We ran mBJ on Sb2SSeI2 [Pmn21] and found that its CBM effective mass is 0.39 m_0. When a sheet of GaS (bilayer, one layer rotated by 180°, S directly above Ga) is calculated with r2SCAN+D3(BJ), the lattice parameter a is 3.575 Å, the average nearest-neighbor distance is 2.327 Å, the out-of-plane distance between the outermost atoms is 12.38 Å and the spacing d between monolayer centers in the bilayer is 7.797 Å. When Ag is calculated with PBEsol, the volume per atom is 17 Å³/atom. In the lab, Ag (Fm-3m) shows a volume of 17.05 Å³/atom (293 K, diffraction). When LiMg [P-6m2] (superlattice with a 3 + 3 repeat) is calculated with PBE, the volume per atom is 22 Å³/atom. We ran r2SCAN on tulameenite (FePt2Cu) (remark: not the ground state; doubtful: it includes the strain energy of another functional's geometry) and found that its formation energy per atom is -0.3 eV atom⁻¹. When a sheet of SnS2 is calculated with LDA, the VBM depth below vacuum is 6.9 eV. When ordered Ge0.5Si0.5O2 [P21] is calculated with PBEsol, the harmonic average of the effective mass of holes over crystal directions is 2.657 m_0. When Zn2GeS4 [I-42m] is calculated with PET-MAD-S 1.6+D3(BJ) (machine-learned potential), the volume per atom is 21 Å³/atom.